formula  symmetry  system  method  remark  calculated electronic band gap [eV]  measured
ordered MgS₀.₅Se₀.₂₅Te₀.₂₅  P3m1  -3% equibiaxial strain in (0001)  HSE06@PBE  -  1.82  -
ordered Cd₀.₂₅Hg₀.₇₅Br₂  P4̄2m  -  DFT-LDA  -  1.27  -
LaBN₂  P1̄  +3% biaxial strain parallel to (010), zero out-of-plane strain  DFT (PBE)  doubtful: the k-points may have missed a band edge, or a crossing of bands  2.18  -
TaNbO₅  C2/m  -  vdW-DF  -  1.81  -
Ni₃Os  I4/mmm  -  DFT (PBE)  -  0.00  -
B20 cobalt monosilicide  -  -2% equibiaxial strain in (001)  PBEsol0  -  0.85  -
ordered Sc₀.₈In₀.₂N  C2/m  +2% biaxial strain parallel to (001), zero out-of-plane strain  DFT (PBEsol)  -  0.68  -
lithium orthotellurate (Li₆TeO₆)  R3̄  +1.2% equibiaxial strain in (0001)  GLLB-SC  -  5.80  -
GeSiO4  Cmmm  on the lattice of HfSiO4  GW (G₀W₀@PBE)  -  2.32  -
lithium zinc thiophosphate (LiZnPS₄)  I4̄  -3% equibiaxial strain in (001)  PBE0@PBE  -  4.57  unstrained LiZnPS4 (I-4): optical gap = 3.38 eV (at an unstated temperature)
MoPtNiAl₃  Amm2  uniaxial [100] strain of -2.4%  DFT (PBEsol)  -  0.00  -
TaNbP2  P1  Cm order  HSEsol  doubtful: the step to a band edge, which was taken from another method's bands, may not hold here  0.00  -